DFT results

According to DFT (r2SCAN), the point defect V_Sn^0 in Pt-Sn compound Pt3Sn2 in Cmcm has a total magnetic moment change ΔM upon vacancy formation of 0.00 μ_B. At the DFT (r2SCAN) level, the point defect N_i in ordered HgSn0.5Si0.5P2 in I-4 (remark: with the framework broken) shows a binding energy for single-N insertion of -1.12 eV. According to DFT (r2SCAN), perovskite CuSeO3 in Pnma has a net magnetic moment μ of 0.20 μB/atom. As measured, CuSeO3 (Pnma) has a saturation moment per atom of 0.16 μB (powder, SQUID magnetometry in 1 T). At the DFT (r2SCAN) level, the (110) surface of CaTi2O4 in Cmcm shows a work function Φ of 2.22 eV. According to DFT (r2SCAN), the (11-20) facet of Au-Cd compound Au2Cd3 in P-3m1 has an E_surf of 0.75 J/m^2. At the r²SCAN+U level, ZnMn15O4F24 in Cm shows an atomic volume of 11.9 Å³/atom. According to DFT (r2SCAN), the (103) facet of ordered Mg0.5Cd0.25Zn0.25Se in I-42m has an E_surf of 0.59 J/m^2. According to DFT (r2SCAN), calcium aluminum tin oxide (Ca2Al2Sn2O9) in Pbcn has a density of 4.64 g/cc, an energy relative to competing phases of -18 meV/atom and a cohesive energy per atom of 5.68 eV/atom. According to hybrid DFT (HSE06), AgZnGaSe3 in I-42d has an atomic volume of 24.4 Å³/atom. At the DFT (PBEsol) level, pyrite-type zinc diselenide in Pa-3 shows a formation energy of -0.34 eV/atom. At the DFT (r2SCAN) level, hafnium zirconium nitride (HfZr4N) in C2/c shows a density of 7.74 g/cc, an energy relative to competing phases of 34 meV/atom, a cohesive energy per atom of 6.32 eV/atom and a density of states at the Fermi level of 0.62 per eV per atom. At the r²SCAN+U level, Li16Mn7MoTe8O48 in R3 shows a calculated electronic band gap of 0.36 eV. At the DFT (r2SCAN) level, the La-Mg-Cu compound LaMg2Cu9 in P6_3/mmc shows a bulk modulus of 106 GPa. At the r²SCAN+rVV10 level, the Ti-Ta-Re compound TiTaRe2 in Fm-3m shows a net magnetic moment μ of 0.00 μB/atom. At the HSE06+D3 level, CaSb2F12 in P-4m2 shows a net magnetic moment μ of 0.00 μB/atom. At the r²SCAN+rVV10 level, bismuth ruthenium telluride (BiRuTe) in P2_1/c shows a density of 10.38 g/cc, an energy relative to competing phases of 36 meV/atom and a cohesive energy per atom of 4.11 eV/atom.